Simulation summary

red copper oxide (Cu2O) (Pn-3m) was studied in GGA-PBEsol, where its average volume per atom equals 12.6 A^3/atom. Experiment gives Cu2O (Pn-3m) a volume of 12.97 Å³/atom (diffraction). LuAlGa2O6 (Cm) was studied in GGA-PBE, where its calculated band gap Eg equals 2.59 eV. SbBiCl4I4 (Pmmm) was studied in vdW-DF-cx, where its density of states within about 0.2 eV of the Fermi energy equals 0.634 states/eV per atom. Within CHGNet 0.3.0 (machine-learned potential), HfSn3O8 (Cmmm) (under 1.5 GPa pressure) is found to have an average volume per atom of 11.1 A^3/atom. Y2In3GaN6 (Cm) was studied in PET-MAD-S 1.6 (machine-learned potential), where its polycrystalline shear modulus in the Voigt-Reuss-Hill approximation equals 43.03 GPa, its isotropic Young's modulus in the Voigt–Reuss–Hill (VRH) scheme equals 116.2 GPa, its Poisson's ratio (Hill) equals 0.350, its polycrystalline longitudinal sound velocity equals 5.597 km s⁻¹, its shear sound speed (polycrystalline) equals 2.686 km s⁻¹ and its Debye temperature from elastic constants equals 359.2 K. Within r²SCAN, TaWCr2P4 (Amm2) is found to have an average volume per atom of 13.7 A^3/atom. CuCo (R-3m) was studied in GGA-PBEsol, where its ρ equals 9.374 g/cc, its mean nearest-neighbor separation equals 2.457 Å, its length of lattice vector a equals 2.457 Å, its cell length c equals 12.45 Å and its ⟨d⟩ from the Cu site to its 12 NNs equals 2.485 Å. Within PBE+D3, SnCuO2 (P4/nmm) is found to have a density of states within about 0.2 eV of the Fermi energy of 0.366 states/eV per atom. TaNbCN (P4/mmm) (+3% uniaxial deformation along [001]) was studied in r²SCAN, where its average lateral strain equals -0.501 %. Within GGA-PBE, austenite (elemental iron) (remark: not the ground state) is found to have a total magnetic moment per atom of 0.99 μB/atom. In experiments on Fe (fcc, Fm-3m), the saturation moment per atom is 2.5 μB (film, metastable fcc, epitaxial, high-spin, lattice constant 3.65 A). Within GGA-PBEsol, Ge2ZrTiO6 (Pmm2) (remark: doubtful) is found to have a hole effective mass (harmonic mean over directions) of 0.643 m_0. Within GGA-PBE, ruthenium monosilicide (RuSi) (P6_3/mmc) (under 4.5 GPa pressure) is found to have a ρ of 7.639 g/cc, a mean nearest-neighbor separation of 2.418 Å and a minimum nearest-neighbour distance for Ru of 2.418 Å. In the lab, RuSi (cubic) at ambient pressure shows a density of 8.246 g/cm³. Within GGA-PBEsol, TaNbP2 (Pmm2) (+1% uniaxial deformation along [100]) is found to have a longest center-to-vertex distance in the P coordination polyhedron of 2.525 Å and an average lateral strain of -0.262 %. Within GGA-PBEsol, CuAu-ordered InGaSb2 is found to have a lowest optical-branch frequency at the BZ center (negative for an imaginary mode) of 41.80 cm^-1. Within MACE-MPA-0 (machine-learned potential), murdochite-type Ni6MnO8 (Fm-3m) (remark: not the ground state) is found to have an average volume per atom of 10.1 A^3/atom. Measurements on it find a volume of 9.60 Å³/atom (diffraction). ZrGe2O6 (C222) was studied in GGA-PBEsol, where its average volume per atom equals 19.5 A^3/atom. Within GGA-PBEsol, AgIn2Sn2 (I4mm) ((001) biaxial strain, ε = -0.75%) is found to have an average volume per atom of 23.8 A^3/atom. Within GGA-PBE, InAlPAs (Pmm2) (under 1 GPa pressure) is found to have a lowest optical-branch frequency at the BZ center (negative for an imaginary mode) of 78.18 cm^-1. Within GGA-PBEsol, B2NAs (Cm) (on the lattice of B2NP) is found to have a density of states within about 0.2 eV of the Fermi energy of 0.157 states/eV per atom and an average Fermi velocity of 5.739 10⁵ m/s. Within GGA-PBE, SnGeTe2 (Fd-3m) (remark: doubtful: it includes the strain energy of another functional's geometry) is found to have a formation energy of -0.16 eV/atom. CoB (Pnma) (at 5 GPa) was studied in SCAN (remark: doubtful), where its density of states within about 0.2 eV of the Fermi energy equals 0.157 states/eV per atom. Al3PAs2 (P3m1) ((0001) biaxial strain, ε = +1%) was studied in GGA-PBEsol, where its out-of-plane strain ε⊥ for the (0001) orientation equals -0.537 %. scheelite-type KO4I was studied in PET-OMAD-S (machine-learned potential), where its average volume per atom equals 17.6 A^3/atom. Experiment gives KO4I (I41/a) a volume of 17.49 Å³/atom (diffraction). Al6P5As (P3m1) (at 1 GPa) was studied in GGA-PBE, where its me* equals 0.33 m_0.